{"compound": "monoclinic KCr2F6", "space_group": "Cm", "method": "r²SCAN+U", "heat of formation [eV/atom]": -2.96}
{"compound": "rhombohedral K3AcBr6", "space_group": "R-3", "method": "r²SCAN0", "heat of formation [eV/atom]": -2.21}
{"compound": "hexagonal CsAgBr3", "space_group": "P63/mmc", "method": "DFT (r2SCAN)", "heat of formation [eV/atom]": -1.08}
{"compound": "orthorhombic TlICl4", "space_group": "Imma", "method": "DFT (r2SCAN)", "heat of formation [eV/atom]": -0.63}
{"compound": "monoclinic P2Se3", "space_group": "C2", "method": "optB86b-vdW", "heat of formation [eV/atom]": -0.02}
{"compound": "tetragonal KBa3CuO4", "space_group": "I4mm", "method": "DFT (r2SCAN)", "heat of formation [eV/atom]": -2.20}
{"compound": "orthorhombic TlCu2Br3", "space_group": "Cmcm", "method": "DFT (r2SCAN)", "heat of formation [eV/atom]": -0.56}
{"compound": "tetragonal RbBF4", "space_group": "I41/amd", "method": "DFT (r2SCAN)", "heat of formation [eV/atom]": -3.25, "observed": "RbBF4 (Pnma): formation enthalpy -1880 kJ/mol (298.15 K, National Bureau of Standards critical evaluation of thermochemical measurements)"}
{"compound": "rhombohedral NaRhS2", "space_group": "R-3m", "method": "r²SCANh", "heat of formation [eV/atom]": -1.00}
{"compound": "rhombohedral LiTi2Cu4In", "space_group": "R-3m", "method": "DFT (r2SCAN)", "heat of formation [eV/atom]": -0.07}
{"compound": "tetragonal SrCr2O7", "space_group": "P42/nmc", "method": "DFT (r2SCAN)", "heat of formation [eV/atom]": -2.21}
{"compound": "triclinic (As4S4)2(SCl2)", "space_group": "P1", "method": "r²SCAN+D4", "heat of formation [eV/atom]": -0.16}
{"compound": "C15 LuRh2", "space_group": "Fd-3m", "method": "DFT (r2SCAN)", "heat of formation [eV/atom]": -0.79}
{"compound": "Sm2ZnSb4", "space_group": "P-4m2", "method": "DFT (r2SCAN)", "heat of formation [eV/atom]": -0.84}
{"compound": "cubic CsCaYF6", "space_group": "F-43m", "method": "DFT (r2SCAN)", "heat of formation [eV/atom]": -4.01}
{"compound": "Cs3Cu3P2", "space_group": "R-3m", "method": "hybrid DFT (HSE06)", "heat of formation [eV/atom]": -0.37}